HSE06 run on rhombohedral AuSnAs (R3m, No. 160) finished: theoretical smallest direct gap = 1.397 eV
evGW0@r2SCAN run on monoclinic ordered InP0.5Sb0.5 (Cm, No. 8) finished: theoretical smallest direct gap = 0.472 eV
HSE12 run on orthorhombic LiYLuF7 (Amm2, No. 38) finished: theoretical smallest direct gap = 8.790 eV
PBEsol run on rhombohedral Sc2InS (R-3m, No. 166) (remark: without LO-TO splitting) finished: highest phonon wavenumber at q = 0 (without LO–TO splitting) = 370 1/cm
SCAN run on MgSiO3 (Pm-3m) finished: mean atomic volume = 8.5 Å3/atom [observed: MgSiO3 (Pbca): volume = 10.42 Å³/atom (diffraction)]
HSE06 run on rhombohedral Al3B2P3As2 (R3m, No. 160), -1.5% equibiaxial strain in (0001) finished: a-axis lattice constant = 3.604 Å, c-axis lattice parameter = 46.12 Å, crystal density = 3.317 g/cc, nearest-neighbor distance averaged over all atoms = 2.170 Å, shortest As–neighbor distance in the first coordination shell = 2.074 Å, maximum first-shell bond length around arsenic = 2.467 Å
MACE-MPA-0 (machine-learned potential) run on tetragonal Ru2Pt3Ag (P4/mmm, No. 123) finished: lowest optical phonon frequency at Γ (imaginary shown as negative) = 60.54 1/cm
r2SCANh run on orthorhombic NaO2Cl (Cmcm, No. 63) finished: theoretical energy band gap = 3.56 eV
PBE0 run on cubic Ba2MnTeO6 (Fm-3m, No. 225), -1.5% equibiaxial strain in (001) (remark: not the ground state) finished: theoretical energy band gap = 2.85 eV
PET-OMat-S (machine-learned potential) run on tetragonal BaCu2O4 (I41/a, No. 88) finished: bulk modulus B_0 = 103 GPa
r²SCAN run on rhombohedral BaBi2ZrO6 (R-3, No. 148) finished: a-axis lattice constant = 6.431 Å, c-axis lattice parameter = 14.72 Å, crystal density = 7.016 g/cc, nearest-neighbor distance averaged over all atoms = 2.203 Å, shortest O–neighbor distance in the first coordination shell = 2.120 Å, maximum first-shell bond length around oxygen = 2.120 Å
MACE-MPA-0 (machine-learned potential) run on tetragonal ordered Ge0.25Si0.75 (I-42d, No. 122), uniaxial strain ∥ [100]: -1.5% finished: strain energy per atom = 1.185 meV/atom, uniaxial normal stress (compression negative) = -1.180 GPa
r²SCAN run on AlB2N3 (I-4m2), +0.75% biaxial strain in the (110) plane finished: theoretical energy band gap = 3.70 eV
HSE06 run on trigonal Ta4Zr2C3 (P3m1, No. 156) (remark: doubtful: it includes the strain energy of another functional's geometry) finished: formation energy per atom = -0.71 eV per atom
PBEsol run on tetragonal LiPbSb (P4/nmm, No. 129) finished: lowest optical phonon frequency at Γ (imaginary shown as negative) = 24.45 1/cm, c-axis lattice thermal conductivity at 300 K = 0.903 W/(m K)
r2SCAN+rVV10 run on monoclinic ordered Hf0.5Ti0.5Se1.5S0.5 (C2, No. 5) finished: avg. distance from S to its 3 NNs = 2.467 Å, avg. distance from Se to its 3 NNs = 2.617 Å
LDA (VWN) run on tetragonal YLuZnIn (I-4m2, No. 119) finished: theoretical energy band gap = 0.00 eV
RPA@PBEsol run on rhombohedral Ti2GaB6 (R-3m, No. 166) (remark: doubtful: it includes the strain energy of another functional's geometry) finished: formation energy per atom = -0.49 eV per atom
revPBE0 run on trigonal Y3Sc2GaN6 (P3m1, No. 156) finished: theoretical energy band gap = 1.91 eV
r2SCAN+D3(BJ)-ATM run on trigonal ordered Cs1.5Na0.5Mo0.5W0.5O4 (P3m1, No. 156), -1% equibiaxial strain in (0001) finished: theoretical smallest direct gap = 5.114 eV
OFR2 run on monoclinic HfZrTiSe6 (Cm, No. 8) finished: theoretical energy band gap = 0.16 eV
SG4 run on rhombohedral Sr2NaO2Br (R-3m, No. 166) (remark: doubtful) finished: orientationally averaged effective hole mass (harmonic average) = 4.411 m_0
LDA+U run on orthorhombic Rb3CuI2 (Immm, No. 71) finished: mean atomic volume = 42.9 Å3/atom
HSE06 run on monoclinic Ba4Y3LuO10 (Cm, No. 8) finished: theoretical smallest direct gap = 4.146 eV
PBEsol run on rhombohedral NiCoS2 (R-3m, No. 166) finished: bulk modulus B_0 = 118 GPa
r²SCAN run on tetragonal Sr2Ni3P4 (P-4m2, No. 115) finished: electronic density of states near the Fermi level (within about 0.2 eV) = 0.497 states/eV per atom
TASK run on tetragonal ordered In0.25Ga0.5Al0.25P (P-42m, No. 111), +0.5% equibiaxial strain in (001) finished: theoretical smallest direct gap = 2.167 eV
r²SCAN run on orthorhombic SrCa2Ga4 (Immm, No. 71), +2.4% equibiaxial strain in (001) finished: electronic density of states near the Fermi level (within about 0.2 eV) = 0.548 states/eV per atom, strain energy per atom = 7.695 meV/atom, avg. in-plane stress (+ = tension) = 1.714 GPa
PBEsol run on Y2ZrN3 (I4/mmm) finished: formation energy per atom = -1.88 eV per atom
LDA run on tetragonal Na2AsH (I4mm, No. 107) finished: orientationally averaged effective hole mass (harmonic average) = 0.311 m_0
PBEsol run on hexagonal Mo2RhC (P63/mmc, No. 194) (remark: without LO-TO splitting) finished: highest phonon wavenumber at q = 0 (without LO–TO splitting) = 675 1/cm
r²SCAN run on PdNiSi (P42/mmc) finished: electronic density of states near the Fermi level (within about 0.2 eV) = 0.415 states/eV per atom, Drude ħω_p (rms average over x, y and z) = 6.362 eV, intraband plasma frequency ω_p (E ∥ ab) = 5.524 eV, ħω_p,c = 7.772 eV, mean ρ_0 × λ over crystal directions = 10.46 10⁻¹⁶ Ω m², product of resistivity and electron mean free path in the ab plane = 14.73 10⁻¹⁶ Ω m²